Calculated properties

Crystal	Space group	System	Method	Remark	Result	experimental value
C14 TiMn2	-	(0001) biaxial strain, ε = +2.4%	LDA (VWN)	-	density of states N(E) averaged over approximately EF ± 0.4 eV 1.411 states/eV per atom; maximum atom-resolved spin moment 0.000 Bohr magnetons	-
TiCo6Ge6	P6/mmm	-	DFT (PBE)	-	density of states N(E) averaged over approximately EF ± 0.4 eV 0.826 states/eV per atom; spin polarization near the Fermi level -0.27 %; maximum atom-resolved spin moment 0.073 Bohr magnetons	-
Ge5C7	Cm	at 4 GPa	DFT (PBEsol)	-	density of states N(E) averaged over approximately EF ± 0.4 eV 0.162 states/eV per atom	-
VMn3O8	Pmmm	(010) biaxial strain, ε = +1.5%	DFT (PBE)	doubtful	density of states N(E) averaged over approximately EF ± 0.4 eV 0.251 states/eV per atom; spin polarization near the Fermi level 35.36 %; maximum atom-resolved spin moment 2.470 Bohr magnetons; elastic strain energy 6.692 meV atom⁻¹; average of the two in-plane principal stresses (tension taken as positive) 7.332 GPa	-
Ta3Ru2Rh2Co5	Pmm2	+3% biaxial strain in the (001) plane, other dimensions held	DFT (PBE)	-	density of states N(E) averaged over approximately EF ± 0.4 eV 1.131 states/eV per atom; average of the two in-plane principal stresses (tension taken as positive) 14.15 GPa	-
TaVN2	P3m1	-	LDA (VWN)	-	density of states N(E) averaged over approximately EF ± 0.4 eV 0.572 states/eV per atom	-
ordered Pt2Ge1.5Si1.5	Pm	-	DFT (PBE)	-	density of states N(E) averaged over approximately EF ± 0.4 eV 0.247 states/eV per atom	-
ordered Hf0.25Ti0.75Si2	Amm2	applied [100]–[010] shear of +6.75%	r²SCAN+rVV10	-	density of states N(E) averaged over approximately EF ± 0.4 eV 0.266 states/eV per atom	-
MoWO5	Amm2	-	r2SCAN meta-GGA	-	density of states N(E) averaged over approximately EF ± 0.4 eV 0.307 states/eV per atom	-
Mg10GeBi	C2	+1.6% biaxial strain in the (001) plane	r2SCAN meta-GGA	-	density of states N(E) averaged over approximately EF ± 0.4 eV 0.413 states/eV per atom	-
Ba2Au3Sb3O8	R32	-	DFT (PBE)	-	density of states N(E) averaged over approximately EF ± 0.4 eV 0.379 states/eV per atom	-
TiRu3O8	Immm	(001) biaxial strain, ε = +0.8%	PBE+D2	-	density of states N(E) averaged over approximately EF ± 0.4 eV 0.679 states/eV per atom	-
InAu3O2	Pmma	+1.5% uniaxial strain along [001]	DFT (PBEsol)	-	density of states N(E) averaged over approximately EF ± 0.4 eV 0.206 states/eV per atom; elastic strain energy 0.128 meV atom⁻¹; uniaxial tensile stress (negative in compression) 0.221 GPa	-
NbAlBi	Cc	-	DFT (PBE)	-	density of states N(E) averaged over approximately EF ± 0.4 eV 0.602 states/eV per atom	-
TiRuO4	P21/c	-	DFT (PBE)	-	density of states N(E) averaged over approximately EF ± 0.4 eV 0.637 states/eV per atom; spin polarization near the Fermi level -16.74 %; maximum atom-resolved spin moment 0.413 Bohr magnetons	-
Nd2NiO4	Fmmm	-	DFT (PBEsol)	-	density of states N(E) averaged over approximately EF ± 0.4 eV 1.427 states/eV per atom; maximum atom-resolved spin moment 2.913 Bohr magnetons	Nd2NiO4 (P42/ncm): ordered moment = 3.2 μB (for Nd, at 1.5 K, by neutron diffraction, on a polycrystal)